First-principles data

A neutral vacancy on the W sublattice (V(W)) in WMoSTe3 (P-3m1, No. 164) (36-atom cell) was studied in rev-vdW-DF2, where its average nearest-neighbor outward relaxation at the defect site equals -0.088 Å and its largest host-atom relaxation distance equals 0.103 Å.

Within PBE, GaB5As6 (Cm, No. 8) is found to have an average distance from B to its 4 nearest neighbors of 2.121 Å.

Sn2GeSiO8 (C2, No. 5) was studied in PBE, where its CBM effective mass equals 0.49 m0.

A Sb-on-Si substitution (Sb(Si)) (site 2 of 3) in V2Si3C5 (P3m1, No. 156) (1 in 12) was studied in LDA (remark: doubtful: it includes the strain energy of another functional's geometry), where its energy of substitution equals 3.47 eV.

Ga substituting for Si (site 2 of 3) in WSiC2 (P3m1) (1 in 12) was studied in r2SCAN, where its unit-cell parameter a equals 3.111 Å, its cell length c equals 16.65 Å, its ⟨d_NN⟩ (dopant site, 4-fold coordination) equals 2.029 Å and its volume change per atom equals 0.872 %.

Al substituting for Sn (site 2 of 2) in ZrSn2SSe5 (P3m1) (1 in 8) was studied in LDA (remark: doubtful), where its net spin magnetization integrated over the cell equals 0.000 μB and its highest spin moment of any atom equals 0.000 μB.

Within r2SCAN+rVV10, BiAsSb2Se3Te3 (Pm, No. 6) is found to have a hole conductivity effective mass (directional harmonic mean) of 0.159 m0.

A N-on-O substitution (N(O)) (next to 2 Ge and 1 Sn) in ZrSnGeSiO8 (Pm, No. 6) (12.5% N) was studied in WC, where its net spin magnetization integrated over the cell equals 1 μB and its highest spin moment of any atom equals 0.578 μB.

The (001) surface of RuNi2Si6 (Immm, No. 71) (17.4 Å film) was studied in PBEsol, where its mean distance to the closest neighbouring atom equals 2.341 Å, its extent of the slab's atomic coordinates along the surface normal equals 15.60 Å and its minimum distance between any two atoms equals 2.306 Å.

The (001) surface of aluminum (8.0 Å film) was studied in LDA, where its mean distance to the closest neighbouring atom equals 2.817 Å, its extent of the slab's atomic coordinates along the surface normal equals 6.147 Å and its minimum distance between any two atoms equals 2.817 Å.

A Hf-on-Ti substitution (Hf(Ti)) (site 2 of 2) in Ti2IrPtSi4 (Pm, No. 6) (1 in 8) was studied in PBEsol, where its energy of substitution equals 0.36 eV.

A film, in (110) orientation, of silicon disulfide (about 10 Å thick, with O for the outermost S) was studied in PBE, where its mean distance to the closest neighbouring atom equals 1.981 Å, its vertical distance between the top and bottom atoms equals 8.530 Å and its minimum distance d_min from a substitution site to any atom in the rest of the slab equals 1.531 Å.

Within PBEsol, a Ta-on-vanadium substitution (Ta(V)) in rutile vanadium dioxide (P42/mnm, No. 136) (under +1.6% of biaxial strain in the (001) plane, 1 in 8) is found to have a unit-cell parameter a of 4.612 Å, a cell length c of 2.839 Å, a ⟨d_NN⟩ (dopant site, 6-fold coordination) of 1.984 Å and a volume change per atom of 2.275 %.

Within HSEsol, the (110) surface of CsCl-type cesium hydride (Pm-3m, No. 221) (5.4 Å film) is found to have a calculated lowest direct band-gap energy E_dir of 3.493 eV. In experiments on CsH (Fm-3m), the band gap is 4.4 eV (at zero pressure).

A Pb-on-Al substitution (Pb(Al)) (next to 5 Al and 6 Cu) in AlCu (P-1, No. 2) (1 in 15) was studied in PBE, where its density of electronic states g(E) within roughly 0.4 eV on either side of the Fermi level equals 0.229 states/eV per atom.

In (Fm-3m) was studied in LDA, where its calculated energy band gap equals 0.00 eV. In the lab, In (I4/mmm) shows a band gap of 0 eV (a metal, no gap).